Simulation summary

Q: What does r2SCAN give for orthorhombic CsMnO4 [Pnma]?
A: The V/N is 19.2 Å³ per atom.
Experimentally, CsMnO4 (Pnma) has a volume of 19.32 Å³/atom (diffraction).

Q: What does PET-OMat-S (machine-learned potential) give for BaIr [Pnma]?
A: The V/N is 31.3 Å³ per atom.

Task: estimate the PBEsol result for BaLaGeSn [Amm2].
Answer: V/N 31.4 Å³ per atom

Q: What does r2SCAN give for Ta2VO6 [P42/mnm] (remark: not the ground state)?
A: The V/N is 11.5 Å³ per atom.
Experiment gives it a volume of 11.05 Å³/atom (diffraction).

Task: estimate the MACE-MPA-0 (machine-learned potential) result for 211 MAX phase Nb2AlC.
Answer: V/N 14.8 Å³ per atom

Task: estimate the r2SCAN result for Y4Co2Pd [C2/m].
Answer: V/N 21.6 Å³ per atom

Task: estimate the r2SCAN result for Sc4Pt3Ga [R-3m].
Answer: V/N 18.0 Å³ per atom

Task: estimate the EAM (force field) result for TiFe3Al2 [P4/mmm].
Answer: V/N 13.7 Å³ per atom

Q: What does r2SCAN give for Y3Ni2Si2 [Immm]?
A: The V/N is 20.1 Å³ per atom.

Q: What does Stillinger-Weber (force field) give for Cd2Zn3Te2Se3 [Cm]?
A: The V/N is 26.8 Å³ per atom.

Q: What does HSE06+D3 give for ZrTeSe4 [P2/m]?
A: The V/N is 27.2 Å³ per atom.

Q: What does rVV10 give for Zr2TiSnS2Se6 [P1]?
A: The V/N is 25.2 Å³ per atom.

Q: What does HSE06 give for CsRbPdH4 [I-4m2]?
A: The V/N is 23.7 Å³ per atom.

Task: estimate the r2SCAN+D3(BJ) result for 3R-WS2 [R3m].
Answer: V/N 18.0 Å³ per atom
In the lab, it shows a volume of 17.74 Å³/atom (diffraction).

Q: What does HSE06 give for ZnCdSe2 [Pmn21]?
A: The V/N is 27.1 Å³ per atom.

Task: estimate the r2SCAN result for Sc2Au2Zn3 [C2/m].
Answer: V/N 17.5 Å³ per atom

Q: What does r2SCAN+D3(BJ)+SOC give for Sc2Cu2In [P4/mbm]?
A: The V/N is 17.5 Å³ per atom.

Q: What does MS2 give for rock-salt CaSe?
A: The V/N is 26.2 Å³ per atom.

Q: What does r2SCAN give for ScCr2Ga4 [I4/mmm]?
A: The V/N is 14.7 Å³ per atom.

Q: What does PBEsol give for Zr3In2Al [P4/mmm]?
A: The V/N is 20.4 Å³ per atom.

Q: What does r2SCAN give for Zr4SiC2 [Cmcm]?
A: The V/N is 16.2 Å³ per atom.

Task: estimate the N12 result for ZrTi3Nb2Sb2 [I4mm].
Answer: V/N 18.2 Å³ per atom

Q: What does r2SCAN give for Co2PtNiAl2 [P4mm]?
A: The V/N is 12.0 Å³ per atom.

Task: estimate the PBEsol result for NiAg2CuIr3 [Cm].
Answer: V/N 13.9 Å³ per atom